DFT results

crystal & symmetry & theory & remark & formation energy [eV/atom] & observed \\
\hline
Ti3Ta3C4N2 & P4mm & DFT (LDA) & doubtful: it includes the strain energy of another functional's geometry & -1.16 & - \\
YNaSSe & No. 160 & DFT (PBEsol) & - & -1.80 & - \\
InNaS & No. 63 & DFT (PBEsol) & - & -0.75 & - \\
Cu2HgPbS2Te2 & Fmm2 & LAK & doubtful: it includes the strain energy of another functional's geometry & -0.18 & - \\
Al3NiCuRu & No. 156 & PET-OMat-S (machine-learned potential) & - & -0.51 & - \\
chalcopyrite CuInS2 & I-42d & hybrid DFT (HSE06) & doubtful: it includes the strain energy of another functional's geometry & -0.62 & formation enthalpy = -221.7 kJ/mol \\
SrBaC2O6 & No. 11 & DFT (PBEsol) & - & -2.35 & - \\
TiB3N4 & No. 6 & hybrid DFT (HSE06) & - & -0.99 & - \\
GaMo2TiC2 & No. 194 & vdW-DF3-opt1 & - & -0.54 & - \\
AgPO3 & No. 12 & hybrid DFT (HSE06) & - & -1.39 & - \\
Ca3SrO4 & No. 221 & DFT (PBEsol) & - & -2.94 & - \\
InAg2O4 & No. 88 & SevenNet-0 (machine-learned potential) & - & -0.59 & - \\
A15 AuTi3 & - & DFT (r2SCAN) & - & -0.40 & - \\
HfHgLaSb3 & No. 11 & r2SCAN-L & doubtful: it includes the strain energy of another functional's geometry & -0.62 & - \\
Na2RuI6 & R-3 & hybrid DFT (HSE06) & doubtful: it includes the strain energy of another functional's geometry & -0.74 & - \\
Ni3CoS4 & No. 215 & MACE-MPA-0 (machine-learned potential) & - & -0.34 & - \\
Au3Cs3P2 & No. 166 & DFT (PBEsol) & - & -0.50 & - \\
Cu2Nb & No. 139 & SevenNet-0 (machine-learned potential) & - & 0.12 & - \\
Hf2VCN2 & Imm2 & DFT (r2SCAN) & not the ground state; doubtful & -1.40 & - \\
PbCa4Te5 & No. 139 & r2SCAN+rVV10 & - & -1.63 & - \\
AlReSi & No. 129 & AM05 & doubtful: it includes the strain energy of another functional's geometry & -0.55 & - \\
AlInSe3 & No. 9 & DFT (LDA) & - & -0.65 & - \\
IrF3 & No. 167 & DFT (LDA) & - & -1.48 & formation enthalpy = -1013 kJ/mol for Ir2F6 (0 K) \\
VNi5 & P4/mmm & MACE-MPA-0 (machine-learned potential) & - & -0.05 & - \\
PbMg4SiO8 & No. 156 & DFT (r2SCAN) & - & -2.45 & - \\
Ca4TeSe3 & No. 166 & DFT (PBEsol) & - & -1.94 & - \\
Zn3MgO4 & No. 65 & DFT (PBEsol) & - & -1.74 & - \\
SnSr4Si2GeO12 & No. 1 & MACE-MPA-0 (machine-learned potential) & - & -2.73 & - \\
Cd2SrBa2 & No. 164 & DFT (LDA) & - & -0.10 & - \\
In4NP2As & No. 25 & vdW-DF2 & - & -0.08 & - \\
GaCdPt2 & No. 123 & LAK & - & -0.54 & - \\
TiRuCoP2 & I-4m2 & hybrid DFT (HSE06) & doubtful: it includes the strain energy of another functional's geometry & -0.70 & - \\